First-principles data

formula & symmetry & case & functional & remark & maximum zone-center phonon frequency (no LO-TO splitting) [cm⁻¹] & experiment \\
\hline
InAl3P3Bi & P3m1 & - & PET-MAD-S 1.6 (machine-learned potential) & without LO-TO splitting & 442 & - \\
BiSb3P4Se4 & P1 & - & r2SCAN+D3(BJ) & without LO-TO splitting & 413 & - \\
RbGeSbI6 & P312 & - & DFT (r2SCAN) & without LO-TO splitting & 159 & - \\
BaCdF4 & Cmc21 & - & DFT-PBEsol & without LO-TO splitting & 425 & - \\
chalcopyrite copper aluminum diselenide & - & +1% biaxial strain in the (100) plane & DFT-PBEsol & without LO-TO splitting & 358 & - \\
NbTa2Mo5 & I4/mmm & - & DFT-PBEsol & without LO-TO splitting & 262 & - \\
In5Al2P4As3 & R3m & +0.8% biaxial strain in the (0001) plane & DFT (r2SCAN) & without LO-TO splitting & 434 & - \\
ScPt2Sn & I4/mmm & - & rev-vdW-DF2 & without LO-TO splitting & 205 & - \\
LaZrCo2Sn2 & P-3m1 & on the lattice of LaZrCo2Ge2 & DFT-PBEsol & without LO-TO splitting & 259 & - \\
Ca2SnGeS4 & P2/m & on the lattice of Ca2SnGeSe4 & SevenNet-l3i5 (machine-learned potential) & without LO-TO splitting & 218 & - \\
In2Ga3As5 & I-4m2 & - & DFT (r2SCAN) & without LO-TO splitting & 266 & In0.4Ga0.6As (alloy, F-43m): highest zone-centre phonon 260 cm⁻¹ (far-infrared reflectivity) \\
Ni2Cu3 & C2/m & - & EAM (force field) & without LO-TO splitting & 267 & - \\
Ta2AgCu & P4mm & - & PET-MAD-S 1.6 (machine-learned potential) & without LO-TO splitting & 180 & - \\
Cs2PbZn2O4 & C2/m & - & MACE-MPA-0+D3(BJ) (machine-learned potential) & without LO-TO splitting & 444 & - \\
NOBrF4 & I4cm & at 3 GPa & vdW-DF-cx & without LO-TO splitting & 2052 & - \\
Be2C3 & Pnnm & +2.4% uniaxial strain along [010] & DFT-PBEsol & without LO-TO splitting & 1849 & - \\
potassium tantalate & Pm-3m & +1.5% uniaxial strain along [110] & DFT (r2SCAN) & without LO-TO splitting & 534 & unstrained KTaO3 (Pm-3m): highest zone-centre phonon 546 cm⁻¹ (single crystal, 300 K, hyper-Raman scattering) \\
FeAuF6 & R-3 & +0.8% biaxial strain in the (10-10) plane & MACE-MPA-0 (machine-learned potential) & without LO-TO splitting & 611 & - \\
thortveitite (Sc2Si2O7) & C2/m & at 12 GPa & DFT-PBEsol & without LO-TO splitting & 1186 & - \\
PbCl4 & C2/c & at 1.5 GPa & HSE06+D3(BJ) & without LO-TO splitting & 359 & - \\
RbNa2P & Fm-3m & - & MACE-MPA-0 (machine-learned potential) & without LO-TO splitting & 153 & - \\
Ba2BeN2 & I4/mmm & - & DFT (r2SCAN) & without LO-TO splitting & 1193 & - \\
TiCoPtAl & I-4m2 & - & hybrid DFT (HSE06) & without LO-TO splitting & 363 & - \\
CuI & C2/m & - & r2SCAN+D3(BJ) & without LO-TO splitting & 241 & CuI (F-43m): highest zone-centre phonon 133 cm⁻¹ (single crystal, 80 K, Raman) \\
Si2S3O & C2 & - & hybrid DFT (HSE06) & without LO-TO splitting & 977 & - \\
InGaB2N4 & Amm2 & +1.2% uniaxial strain along [010] & r2SCAN+D3(BJ)-ATM & without LO-TO splitting & 943 & - \\
Hf3Ge3N8 & R-3m & -1.5% biaxial strain in the (11-20) plane & DFT-PBEsol & without LO-TO splitting & 859 & - \\
TaVCN & P-3m1 & - & PET-MAD-S 1.6 (machine-learned potential) & without LO-TO splitting & 649 & - \\
CdMgSTe & Pmm2 & -2.25% biaxial strain in the (100) plane, other dimensions held & DFT (r2SCAN) & without LO-TO splitting & 352 & - \\
CdAu2Sn & Pm & - & DFT-PBEsol & without LO-TO splitting & 145 & - \\
BaSr2O3 & Immm & - & hybrid DFT (HSE06) & without LO-TO splitting & 352 & - \\
Al7NP6 & I-4m2 & - & hybrid DFT (HSE06) & without LO-TO splitting & 549 & - \\